Simulation summary

HgZn3Te4 (P-43m) by HSE06 with spin-orbit coupling → theoretical band gap Eg 1.29 eV
rhombohedral Ta₂BC (R3̄m) by r²SCAN → theoretical band gap Eg 0.00 eV
Pb2SeS (R-3m) by r2SCANh → theoretical band gap Eg 1.01 eV; vs measured: PbS0.5Se0.5 (alloy, Fm-3m): band gap 0.33 eV (300 K)
rhombohedral Th₃PN₃ (R3̄) by r²SCAN → theoretical band gap Eg 0.68 eV
Lu2Sn2O7 (Fd-3m) by HSE06 → theoretical band gap Eg 4.46 eV
triclinic Sr₄TiN₄ (P1̄) by HSE06 → theoretical band gap Eg 1.96 eV
hexagonal Y₃CuSiSe₇ (P6₃) by an optimally tuned hybrid with spin-orbit coupling → theoretical band gap Eg 2.69 eV
PbSiTeO6 (P312) by HSE06 → theoretical band gap Eg 4.03 eV
orthorhombic BaTe₂O₆ (Cmcm) by r2SCAN+rVV10 → theoretical band gap Eg 2.54 eV
CdIn2S4 (Fd-3m), start: r²SCAN by GW (G0W0 from r2SCAN) → theoretical band gap Eg 2.35 eV; vs measured: band gap 2.3 eV (spinel)
tetragonal DyAgTe₂ (P4̄2₁m) by HSEsol (remark: 4f levels left out) → theoretical band gap Eg 1.42 eV
orthorhombic LaPtAg (Cmcm) by PBEsol → theoretical band gap Eg 0.00 eV
tetragonal Nb₃Ge₂ (P4/mbm) by r2SCAN+rVV10 → theoretical band gap Eg 0.00 eV
wurtzite-derived Zn₃MoN₄ by evGW0 → theoretical band gap Eg 3.55 eV
rhombohedral CdBe₃Se₄ (R3m) by HSE06 → theoretical band gap Eg 2.48 eV
orthorhombic Pb₆WO₆(BO₃)₂ (Cmcm) by DD-RSH-CAM with spin-orbit coupling → theoretical band gap Eg 3.83 eV